Computed values

| formula | symmetry | case | theory | remark | result | lab value |
|---|---|---|---|---|---|---|
| Ga₂IrSc | Cmcm | at a pressure of 6 GPa | hybrid DFT (HSE06) | - | N(E) within ~0.2 eV of E_F 0.453 states/eV per atom | - |
| NbLaBa₂O₆ | C2/m | - | DFT (r2SCAN) | - | V/N 16.2 Å³ per atom | volume 15.61 Å³/atom (300 K, diffraction) |
| MgAg₂Sr₂O₂Se₂ | I4/mmm | - | MACE-MPA-0+D3(BJ) (machine-learned potential) | without LO-TO splitting | ω_max(Γ) 530 1/cm | - |
| In₂CdSe₄ | I4̄2m | - | DFT (PBEsol) | - | lowest optical phonon frequency at Γ (imaginary shown as negative) 55.26 1/cm | - |
| Al₃AuFeMn | I4/mmm | - | PBEsol+SOC | - | N(E) within ~0.4 eV of E_F 0.763 states/eV per atom; maximum local spin moment 1.599 μ_B; largest absolute orbital contribution to an atom's magnetic moment 0.032 μ_B | - |
| PdV₂C | R3m | - | DFT (PBEsol) | - | V/N 11.5 Å³ per atom | - |
| Ga₄LuY₃ | Cm | - | SG4 | - | N(E) within ~0.4 eV of E_F 0.786 states/eV per atom | - |
| GaZn₂La₃ | P4/mmm | ε_biax = +1.5% in the (100) plane | DFT (PBEsol) | - | V/N 25.5 Å³ per atom | - |
| InLuOSe₂ | P4/nmm | - | hybrid DFT (HSE06) | - | V/N 20.7 Å³ per atom | - |
| AlSb | - | +1.5% equibiaxial strain in (110), other strain components zero | DD-PBE0 | - | calculated electronic band gap 1.57 eV | unstrained AlSb (F-43m): band gap 1.6 eV |
| Ca2Mg3La | P4/mmm | - | DFT (r2SCAN) | - | N(E) within ~0.2 eV of E_F 0.941 states/eV per atom; Drude plasma energy ħω_p averaged over directions 3.346 eV; intraband plasma frequency ω_p (E ∥ ab) 3.613 eV; ħω_p,c 2.736 eV; ρ × λ (directional average) 18.39 10⁻¹⁶ Ω m²; bulk resistivity × MFP, basal plane 15.80 10⁻¹⁶ Ω m² | - |
| MnHfF6 | Fm-3m | - | DFT (PBEsol) | without LO-TO splitting | ω_max(Γ) 641 1/cm | - |